Calculated properties

## tetragonal Pb7SSe4Te2 (space group I4mm), neutral lead vacancy (site 3 of 7), supercell of 28 atoms
hybrid DFT (HSE06) results
calculated widest gap near the Fermi level: 0.529 eV
calculated gap between filled and empty levels: 0.529 eV

## tetragonal InAl3P4 (space group P-4m2), neutral antisite indium on the aluminum sublattice (site 1 of 4), supercell of 32 atoms
hybrid DFT (HSE06) results
calculated widest gap near the Fermi level: 2.034 eV
calculated gap between filled and empty levels: 2.034 eV

## orthorhombic CrAlSe3 (space group Cmc2_1)
HISS results
calculated widest gap near the Fermi level: 1.481 eV
calculated gap between filled and empty levels: 1.481 eV
largest spin moment on one atom: 3.192 μB

## HfSnPtS6, Bi substituting for Pt in a sheet, 1 in 4
hybrid DFT (HSE06) results
calculated widest gap near the Fermi level: 1.244 eV
largest spin moment on one atom: 0.105 μB

## orthorhombic In4P3Sb (space group Pmm2), lead at the indium position (next to 2 P and 2 Sb), 1-in-16 replacement
hybrid DFT (HSE06) results
calculated widest gap near the Fermi level: 0.319 eV
calculated gap between filled and empty levels: 0.000 eV

## Sr2CuF6 (space group Cmce), neutral F vacancy (3-fold site), 36-atom cell
DD-r²SCANH results
remark: doubtful
calculated widest gap near the Fermi level: 5.699 eV

## orthorhombic RbH3O2 (space group Cmc2_1), cesium at the rubidium position, 1-in-6 replacement
DD-r²SCANH results
calculated widest gap near the Fermi level: 8.402 eV
calculated gap between filled and empty levels: 8.402 eV

## monoclinic Y6ScInN8 (space group P2/m), neutral antisite indium on the yttrium sublattice (site 3 of 4), supercell of 32 atoms
hybrid DFT (HSE06) results
calculated widest gap near the Fermi level: 1.764 eV
calculated gap between filled and empty levels: 1.764 eV

## rhombohedral Mn3PtS8 (space group R-3m), neutral antisite platinum on the sulfur sublattice (next to 3 Mn), supercell of 24 atoms
hybrid DFT (HSE06) results
calculated widest gap near the Fermi level: 0.521 eV
calculated gap between filled and empty levels: 0.521 eV
net spin moment of the cell: 18 μB
largest spin moment on one atom: 3.577 μB

## tetragonal Ga4NAs2Sb (space group I-4), phosphorus at the nitrogen position, 1-in-4 replacement
HSEsol results
calculated widest gap near the Fermi level: 0.298 eV
calculated gap between filled and empty levels: 0.298 eV

## trigonal Ca2Al2Se5 (space group P-3m1), indium at the aluminum position, 1-in-8 replacement
HSE06+D3(BJ) results
calculated widest gap near the Fermi level: 1.577 eV
calculated gap between filled and empty levels: 1.577 eV

## monoclinic C2HO2 (space group P2_1/m), nitrogen at the oxygen position (site 4 of 4), 1-in-16 replacement
HSE06+D3(BJ) results
calculated widest gap near the Fermi level: 2.847 eV
calculated gap between filled and empty levels: 0.848 eV
net spin moment of the cell: 1 μB
largest spin moment on one atom: 0.397 μB

## zinc-blende gallium monoarsenide (space group F-43m), antimony at the gallium position, 3.7% Sb doping
hybrid DFT (HSE06) results
remark: doubtful
calculated widest gap near the Fermi level: 0.526 eV
measured: undoped GaAs (sphalerite, F-43m): band gap 1.43 eV (at Γ)

## monoclinic CaCr2Se4 (space group P2/m), titanium at the chromium position (site 2 of 2), 1-in-8 replacement
evGW0@r²SCAN results
remark: doubtful
calculated widest gap near the Fermi level: 1.020 eV
calculated gap between filled and empty levels: 1.020 eV

## 2H-YCuO2 (space group P63/mmc)
DSH results
calculated widest gap near the Fermi level: 4.916 eV
calculated gap between filled and empty levels: 4.916 eV
measured: YCuO2 (phase not stated): optical gap 3.5 eV

## monoclinic strontium pyroniobate (space group C2/m)
DFT (r2SCAN) results
calculated widest gap near the Fermi level: 4.541 eV
calculated gap between filled and empty levels: 4.541 eV
measured: Sr2Nb2O7 (layered perovskite, Cmc21): band gap 3.87 eV (powder, UV-vis diffuse reflectance spectroscopy)

## trigonal InAlB4N6 (space group P3m1), gallium at the indium position, 1-in-4 replacement
HISS results
calculated widest gap near the Fermi level: 2.569 eV
calculated gap between filled and empty levels: 2.569 eV

## rhombohedral bismuth iron oxide, silver at the iron position, 1-in-8 replacement
hybrid DFT (HSE06) results
calculated widest gap near the Fermi level: 1.858 eV
calculated gap between filled and empty levels: 1.858 eV
net spin moment of the cell: 3 μB
largest spin moment on one atom: 4.064 μB

## BaSr2MoN4 (space group Pmn21)
hybrid DFT (HSE06) results
calculated widest gap near the Fermi level: 3.184 eV
calculated gap between filled and empty levels: 3.184 eV

## trigonal GaAl3As4 (space group P3m1), neutral antisite gallium on the arsenic sublattice (site 4 of 4), supercell of 32 atoms
hybrid DFT (HSE06) results
remark: doubtful
calculated widest gap near the Fermi level: 0.604 eV
net spin moment of the cell: 0.500 μB
largest spin moment on one atom: 0.110 μB
measured: undoped Ga0.25Al0.75As (alloy, F-43m): band gap 2.0 eV (300 K, indirect, Schottky barrier photoresponse)

## kesterite Cu2ZnGeS4 (space group I-4), Mo substituting for Zn, 1 in 4
hybrid DFT (HSE06) results
remark: doubtful
calculated widest gap near the Fermi level: 0.699 eV
measured: undoped Cu2ZnGeS4 (I-4): band gap 2.11 eV (10 K, optical transmission)

## β-cadmium(II) oxalate, germanium at the carbon position, 1-in-8 replacement
hybrid DFT (HSE06) results
calculated widest gap near the Fermi level: 4.531 eV
calculated gap between filled and empty levels: 4.531 eV

## rhombohedral WMoSe4 (space group R3m)
optB86b-vdW results
calculated widest gap near the Fermi level: 0.935 eV
calculated gap between filled and empty levels: 0.935 eV
measured: Mo0.5W0.5Se2 (monolayer, P63/mmc): optical gap 1.57 eV (monolayer, 300 K, photoluminescence)

## orthorhombic magnesium monoxide (space group Ibam)
DFT (PBEsol) results
calculated widest gap near the Fermi level: 3.117 eV
calculated gap between filled and empty levels: 3.117 eV
measured: MgO (rock salt, Fm-3m): band gap 7.83 eV